Cu13CrGe3S16 (P-43n): calculated and measured properties

Volume. Calculations give 17.56 Å³/atom with r2SCAN meta-GGA. Measurements give 17.80 Å³/atom (293 K, diffraction).